Calculated properties

| crystal | symmetry | case | method | remark | result | lab value |
|---|---|---|---|---|---|---|
| monoclinic WO3 | P21/c, no. 14 | Li interstitial, chemical potentials referenced to the elemental phases | rev-vdW-DF2 with HSE06 band edges | a lower state may be missing; not checked against measurements | formation energy with Fermi level in mid gap -3.84 eV; most stable charge with Fermi level in mid gap 1 e | - |
| cubic LiMg2Tl | Fm-3m, no. 225 | - | PBEsol | the lattice has imaginary phonons at 295 K in one or more functionals | lattice constant a 6.907 Å | a = 6.837 Å (diffraction) |
| orthorhombic CaAuIn | Pnma, no. 62 | r2SCAN-relaxed structure, b < a < c | PBEsol + Boltzmann transport with a constant relaxation time | the same calculation in r2SCAN missed its lab check on Hall coefficients for a constant mean free path | ordinary weak-field Hall coefficient at 295 K (negative if electron-like) (field along a) 3.25 ×10⁻¹⁰ m³/C; ordinary weak-field Hall coefficient at 295 K (negative if electron-like) (field along b) -5.73 ×10⁻¹⁰ m³/C; ordinary weak-field Hall coefficient at 295 K (negative if electron-like) (field along c) -3.18 ×10⁻¹⁰ m³/C; ordinary weak-field Hall coefficient at 295 K (negative if electron-like) (averaged over directions) -1.89 ×10⁻¹⁰ m³/C | - |
| ionization of [Fe(C3H4N2)(H2O)5]²⁺ in water to H⁺ and the conjugate base [Fe(C3H4N2)(OH)(H2O)4]⁺ | - | ligand, in any protonation state: pyrazole | r2SCAN-D4/SMD//B3LYP-D4 with 12 explicit outer waters | the same calculation in ωB97M-V/SMD missed its lab check; the method's mean absolute error on like measurements is 2.6 log units | pKa at 25 °C 3.6 | - |